Computed values

SnNi$_4$Lu (space group F$\bar{4}$3m), neutral lutetium vacancy (V$_{\mathrm{Lu}}$), vs. pure elements, 24 atoms/cell
functional: GGA-PBE
remark: doubtful
energy of formation: 2.37 eV

CuAl (space group P$\bar{6}$m2), cobalt substituting for copper (Co$_{\mathrm{Cu}}$), 1 out of 18
functional: GGA-PBEsol
density of states N(E) averaged over approximately E$_F$ ± 0.4 eV: 0.222 states/eV per atom

SiC (space group Cm), neutral Si vacancy (site 5 of 5), 30-atom cell, Si-rich
functional: DFT-LDA
remark: doubtful: it includes the strain energy of another functional's geometry
energy of formation: 1.42 eV

zirconium trichloride (space group P6$_3$/mcm), titanium substituting for zirconium (Ti$_{\mathrm{Zr}}$), doped with 16.7% titanium
functional: PBE+D3(BJ)
remark: doubtful
density of states N(E) averaged over approximately E$_F$ ± 0.4 eV: 0.270 states/eV per atom
net spin magnetisation per cell: 0.572 μB
max. atomic spin moment m$_s$: 0.511 μB

GaRu$_3$ (space group I4/mmm)
functional: rev-vdW-DF2
remark: doubtful: it includes the strain energy of another functional's geometry
E$_{form}$: 0.04 eV/atom

Ga$_2$CaP$_2$ (space group P6$_3$/mmc), (11$\bar{2}$0)-oriented surface, thickness t = 3.9 Å
functional: GGA-PBE
ionization potential: 3.83 eV

HgCd$_3$Cl$_5$Br$_3$ (space group Cm), free-standing 2D crystal, 1 layer thick
functional: DFT-LDA
calculated bandgap: 2.64 eV

Ga$_2$InAsSb$_2$ (space group P3m1)
functional: SevenNet-l3i5 (machine-learned potential)
average volume per atom: 29.9 Å^3/atom

NaCl-type barium telluride, bismuth substituting for tellurium (Bi$_{\mathrm{Te}}$), 1 out of 16
functional: GGA-PBE
net spin magnetisation per cell: 1 μB
max. atomic spin moment m$_s$: 0.205 μB

chalcopyrite SnBeAs$_2$, neutral beryllium vacancy (V$_{\mathrm{Be}}$), 32-site supercell
functional: LAK
calculated max. energy gap near E$_F$: 0.959 eV
calculated highest occupied to lowest unoccupied eigenvalue gap: 0.000 eV

ordered TiMo0.5W0.5CN (space group #6)
functional: HSE
calculated bandgap: 0.00 eV

rutile tungsten dioxide (space group P4$_2$/mnm), (100)-oriented surface, thickness t = 12.4 Å
functional: GGA-PBEsol
specific surface energy: 1.85 J/m^2

zirconium disulfide (space group P2$_1$/c), (001)-oriented surface, thickness t = 6.2 Å
functional: GGA-PBEsol
ionization potential: 6.41 eV
observed: ZrS2 (P-3m1): ionisation energy 6.9 eV (single crystal, (001) face, photoemission threshold)

ω-zirconium (space group P6/mmm), (0001)-oriented surface, thickness t = 5.2 Å
functional: rVV10
workfunction: 4.01 eV
observed: Zr (P63/mmc): work function 4 eV (polycrystal, preferred literature value)

nickel oxide (space group I4/mmm), iron substituting for nickel (Fe$_{\mathrm{Ni}}$), doped with 25% iron and biaxially strained by +2.4% in the (001) plane
functional: r²SCAN
remark: not the ground state
density of states N(E) averaged over approximately E$_F$ ± 0.4 eV: 0.356 states/eV per atom
spin polarization near E$_F$: -99.89 %
net spin magnetisation per cell: 9.999 μB
max. atomic spin moment m$_s$: 3.800 μB

GaAl2BAs4 (space group Pm), Si substituting for B, 1 in 4
functional: rSCAN
remark: doubtful: the moment doesn't fit the electron count, so bands are partly filled on this k-mesh
net spin magnetisation per cell: 0.731 μB
max. atomic spin moment m$_s$: 0.096 μB

Cd5MgS2Se4 (space group P3m1), Ga substituting for Cd (site 1 of 5), 20% Ga
functional: GGA-PBE
calculated highest occupied to lowest unoccupied eigenvalue gap: 0.000 eV

Ga$_2$NP (space group R3m), neutral phosphorus-on-nitrogen antisite (P$_{\mathrm{N}}$), 28-site supercell
functional: GGA-PBEsol
remark: doubtful
density of states N(E) averaged over approximately E$_F$ ± 0.4 eV: 0.052 states/eV per atom

FeNi (space group P$\bar{6}$m2), (11$\bar{2}$0)-oriented surface, thickness t = 7.4 Å
functional: optB88-vdW
remark: doubtful: it includes the strain energy of another functional's geometry
specific surface energy: 2.69 J/m^2

Ga$_2$InAs$_2$Sb (space group P3m1)
functional: GGA-PBEsol
E$_{form}$: -0.15 eV/atom

CoFe$_4$ (space group C2/m)
functional: GGA-PBE
remark: doubtful
density of states N(E) averaged over approximately E$_F$ ± 0.2 eV: 1.630 states/eV per atom

Sb$_4$Se$_3$Te$_3$ (space group P$\bar{1}$)
functional: PET-OMAD-S (machine-learned potential)
E$_{form}$: -0.18 eV/atom

Hf2Ta3C5 (space group C2/m), neutral Ta vacancy (site 2 of 2), 30-atom cell
functional: GGA-PBE
density of states N(E) averaged over approximately E$_F$ ± 0.4 eV: 0.231 states/eV per atom

HfZrN2 (space group P4/mmm), (110) surface, 4.5 Å film
functional: DFT-LDA
workfunction: 2.43 eV

TaNb3As4O20 (space group Pm)
functional: GGA-PBE
E$_{form}$: -1.97 eV/atom

Al$_6$Ag (space group C2/m), magnesium substituting for silver (Mg$_{\mathrm{Ag}}$), 1 out of 4
functional: GGA-PBEsol
remark: doubtful
density of states N(E) averaged over approximately E$_F$ ± 0.4 eV: 0.381 states/eV per atom

ZrHf$_2$S$_6$ (space group P$\bar{3}$1m), free-standing 2D crystal, 1 layer thick
functional: SevenNet-0+D3(BJ) (machine-learned potential)
E$_{form}$: -1.56 eV/atom

TiAg$_2$BaS$_4$ (space group I222), (010)-oriented surface, thickness t = 7.0 Å
functional: rev-vdW-DF2
calculated bandgap: 1.24 eV

Th$_2$N$_2$BrCl (space group P2$_1$/m), selenium substituting for bromine (Se$_{\mathrm{Br}}$), 1 out of 4
functional: GGA-PBEsol
remark: doubtful: the moment doesn't fit the electron count, so bands are partly filled on this k-mesh
net spin magnetisation per cell: 0.635 μB
max. atomic spin moment m$_s$: 0.142 μB

spinel tin nitride, neutral tin vacancy (V$_{\mathrm{Sn}}$) (6-fold site), 28-site supercell
functional: GGA-PBEsol
net spin magnetisation per cell: 4.002 μB
max. atomic spin moment m$_s$: 0.405 μB

Ge3Si3N8 (space group C2), neutral Si vacancy (site 1 of 2), 28-atom cell, from the pure elements
functional: GGA-PBEsol
energy of formation: 10.79 eV

cadmium metastannate (space group C2/m)
functional: GGA-PBEsol
lattice parameter a: 11.98 angstrom
lattice parameter b: 3.257 angstrom
cell parameter along the c axis: 7.339 angstrom